CdSb2TiS6 (R3, rhombohedral) by r²SCAN (remark: doubtful: it includes the strain energy of another functional's geometry) -> formation energy per atom -0.70 eV/atom
BST50 (P4/mmm, tetragonal) by MACE-MPA-0+D3(BJ) (machine-learned potential) -> formation energy per atom -3.35 eV/atom
MoReS4 (molybdenum rhenium sulfide) (R3m, rhombohedral) by r2SCAN+D3(BJ) -> formation energy per atom -0.72 eV/atom
KScHf2O6 (potassium scandium hafnium oxide) (Amm2, orthorhombic) by GGA-PBEsol -> formation energy per atom -3.14 eV/atom
Ir-Al compound IrAl3 (Pm-3m, cubic) by GGA-PBE -> formation energy per atom -0.45 eV/atom
HfZrTiN3 (hafnium zirconium titanium nitride) (C2/m, monoclinic) by r²SCAN -> formation energy per atom -1.89 eV/atom
indium(I) iodide (F-43m, cubic) by GGA-PBEsol -> formation energy per atom -0.38 eV/atom; vs lab value: InI (Cmcm): formation enthalpy = -116.3 kJ/mol (298 K)
MgLaGa (P-62m) by SevenNet-0 (machine-learned potential) -> formation energy per atom -0.49 eV/atom
ZrTi7N8 (zirconium titanium nitride) (P2/m, monoclinic) by LAK (remark: doubtful: it includes the strain energy of another functional's geometry) -> formation energy per atom -1.79 eV/atom
TaMoSe3Te (P3m1, trigonal) by rVV10 -> formation energy per atom -0.55 eV/atom
AgTaS3 (Amm2) by GGA-PBEsol -> formation energy per atom -0.47 eV/atom
Al2AsSb (R3m, rhombohedral) by GGA-PBE -> formation energy per atom -0.30 eV/atom
ZrPbSe4 (zirconium lead selenide) (P-3m1, trigonal) by PET-MAD-S 1.6 (machine-learned potential) (remark: doubtful: it includes the strain energy of another functional's geometry) -> formation energy per atom -0.82 eV/atom
Mo2ZrSi2 (molybdenum zirconium silicide) (I4/mmm, tetragonal) by GGA-PBE (remark: doubtful: it includes the strain energy of another functional's geometry) -> formation energy per atom -0.36 eV/atom
Sn3GeTe8 (P2/m) by rev-vdW-DF2 -> formation energy per atom -0.09 eV/atom
Eu3Rh4Si16 (europium rhodium silicide) (I4/mmm, tetragonal) by PBE+U -> formation energy per atom -0.40 eV/atom
spinel CdAl2O4 (Fd-3m) by GGA-PBEsol -> formation energy per atom -2.51 eV/atom; vs lab value: formation enthalpy = -1917 kJ/mol, or -2.838 eV/atom (298 K, Kubaschewski's thermochemical tables)
SnCO4 (C2, monoclinic) by LDA (remark: doubtful: it includes the strain energy of another functional's geometry) -> formation energy per atom -1.43 eV/atom
NiMnSb (I-4m2) by GGA-PBEsol (remark: not the ground state) -> formation energy per atom -0.11 eV/atom
Ti3C2 (R3m) by GGA-PBE -> formation energy per atom -0.76 eV/atom
Ni-Fe compound Ni3Fe4 (C2/m, monoclinic) by PET-OMat-S (machine-learned potential) -> formation energy per atom 0.09 eV/atom
K-Al-Ga compound K2Al3Ga3 (R3m, rhombohedral) by PET-MAD-S 1.6 (machine-learned potential) -> formation energy per atom 0.33 eV/atom
WC-type NbN (P-6m2) by GGA-PBE (remark: doubtful: it includes the strain energy of another functional's geometry) -> formation energy per atom -1.15 eV/atom; vs lab value: NbN (phase not stated): formation enthalpy = -56.2 kcal/mol (298 K)
Sr2TiSnO6 (strontium titanium tin oxide) (I4/m, tetragonal) by LDA -> formation energy per atom -3.25 eV/atom
molybdenum monocarbide (P6_3/mmc, hexagonal) by PET-OMat-S (machine-learned potential) -> formation energy per atom -0.03 eV/atom; vs lab value: MoC (phase not stated): formation enthalpy = -28.5 kJ/mol (298.15 K)
hexagonal tungsten trioxide (P6/mmm, hexagonal) by GGA-PBE (remark: doubtful: it includes the strain energy of another functional's geometry) -> formation energy per atom -2.20 eV/atom; vs lab value: WO3 (monoclinic, P21/c): formation enthalpy = -842.7 kJ/mol (298 K)
Na2YAuCl6 (sodium yttrium gold chloride) (Fm-3m, cubic) by GGA-PBE -> formation energy per atom -1.48 eV/atom
Co-Al compound CoAl2 (Fddd, orthorhombic) by RPBE -> formation energy per atom -0.39 eV/atom
sodium tetrasulfide (P-3m1, trigonal) by vdW-DF-C09 (remark: doubtful: it includes the strain energy of another functional's geometry) -> formation energy per atom -0.06 eV/atom; vs lab value: NaS2 (I-42d): formation enthalpy = -206 kJ/mol (298 K)
In4BP5 (Cm, monoclinic) by r²SCAN -> formation energy per atom -0.21 eV/atom
LiScMn2O4 (lithium scandium manganese oxide) (Pmmm, orthorhombic) by GGA-PBE -> formation energy per atom -2.02 eV/atom
In2ScTiO6 (indium scandium titanium oxide) (I4/m, tetragonal) by MACE-MPA-0 (machine-learned potential) -> formation energy per atom -2.35 eV/atom